| formula | symmetry | system | method | remark | result | experiment |
|---|---|---|---|---|---|---|
| SrEuRu4Al6 | P6/mmm | - | MACE-MPA-0 (machine-learned potential) | - | lowest optical phonon frequency at Γ (imaginary shown as negative) -56.91 cm-1 | - |
| hexagonal WC | P-6m2 | +1% biaxial strain in the (0001) plane | r2SCAN | - | cell volume per atom 10.6 Å3/atom | unstrained WC (P-6m2): volume = 10.38 Å³/atom (300 K, diffraction) |
| C | Fd-3m | -0.75% biaxial strain in the (111) plane | PBE+D4 | - | cell volume per atom 5.6 Å3/atom | unstrained C (Fd-3m): volume = 5.67 Å³/atom (293 K, diffraction) |
| Ge | Ia-3 | - | revPBE | doubtful: it includes the strain energy of another functional's geometry | total energy with respect to the diamond structure 148.5 meV atom⁻¹ | - |
| InGa2AlSb4 | Pm | - | PBE | - | mean distance d_avg of the 4 nearest atoms from the Sb site 2.737 Å | - |
| Cu2PbZrSe4 | Pm | - | PET-OMat-S (machine-learned potential) | - | compression modulus 60 GPa | - |
| MnCoPd | I4mm | - | PBEsol | - | volumetric mass density 9.749 g cm⁻³; lattice parameter along the a axis 2.864 Å; lattice parameter c 9.148 Å; mean distance d_avg of the 12 nearest atoms from the Mn site 2.619 Å | - |
| GeSe2 | I-42d | [001] axis strained uniaxially by +4.5% | PBE | without LO-TO splitting | highest optical phonon frequency at Γ 280 cm-1 | - |
| K3Ca2VO6 | Fddd | - | PBE+U | - | largest local magnetic moment (spin contribution) 0.000 μ_B | - |
| rutile SnO2 | P4_2/mnm | 4.5 GPa | mBJ | - | electron effective mass 0.26 m_0 | SnO2 (P42/mnm) at ambient pressure: electron mass = 0.3 m_e (density-of-states) |
| HgTe | I-4m2 | - | PBEsol | - | cell volume per atom 34.6 Å3/atom | HgTe (F-43m): volume = 33.85 Å³/atom (diffraction) |
| Pb2ZrHfO6 | P4/mmm | - | SevenNet-0 (machine-learned potential) | without LO-TO splitting | highest optical phonon frequency at Γ 737 cm-1 | - |
| Zn4As3 | R-3m | - | PBEsol | doubtful | electronic DOS in a window of about ±0.2 eV centered on the Fermi energy 0.432 states/eV per atom | - |
| HfZrVN3 | P3m1 | - | PBE+D3(BJ)-ATM+SOC | doubtful | E_f -1.52 eV/atom | - |
| HfTi3O8 | Cm | -0.75% biaxial strain in the (001) plane | GFN1-xTB (tight binding) | - | total energy per atom referenced to zero strain 1.010 meV atom⁻¹; average of the two in-plane principal stresses (tension taken as positive) -1.981 GPa | - |
| NiPd | Pm-3m | 1.5 GPa | EAM (force field) | - | elastic stiffness coefficient c11 130.4 GPa; elastic stiffness coefficient c12 149.8 GPa; elastic stiffness coefficient c44 87.47 GPa | - |
| Ta3NbC4 | P4/mmm | - | PBE | - | cell volume per atom 11.2 Å3/atom | - |
| Hf2SiN4 | Pm | - | LDA | - | mean distance d_avg of the 4 nearest atoms from the Hf site 2.010 Å | - |
| MgZnSe2 | R3m | biaxial ε∥ = -0.75%, (0001) plane | LDA | - | total energy per atom referenced to zero strain 0.979 meV atom⁻¹; average of the two in-plane principal stresses (tension taken as positive) -0.834 GPa | - |
| zinc-blende GaN | F-43m | 2 GPa | PBEsol | - | average high-frequency dielectric constant 5.877 | GaN (zinc blende, F-43m) at ambient pressure: electronic permittivity = 5.35 (single crystal, 300 K) |
| GaAlO3 | Cm | biaxial ε∥ = -3%, (001) plane | PBE | - | lattice parameter along the a axis 11.86 Å; b lattice parameter 2.921 Å; lattice parameter c 5.880 Å; volumetric mass density 4.856 g cm⁻³; ⟨dNN⟩ 1.830 Å; shortest center-to-vertex distance in the O coordination polyhedron 1.774 Å | - |
| SrTl | Pm-3m | +1.2% biaxial strain in the (001) plane | PBE | without LO-TO splitting | highest optical phonon frequency at Γ 84 cm-1 | - |
| PbSiC2 | P3m1 | -3% biaxial strain in the (0001) plane, other dimensions held | GW (G₀W₀@PBEsol) | - | calculated lowest direct bandgap 1.059 eV | - |
| Sr3Zr2SnO9 | P4/mmm | - | MACE-MPA-0 (machine-learned potential) | - | VRH shear modulus G 85.71 GPa; Young's modulus E in the Hill approximation 215.5 GPa; elastic stiffness coefficient c11 295.7 GPa; elastic stiffness coefficient c12 72.88 GPa; elastic stiffness coefficient c13 74.12 GPa; elastic stiffness coefficient c33 298.8 GPa | - |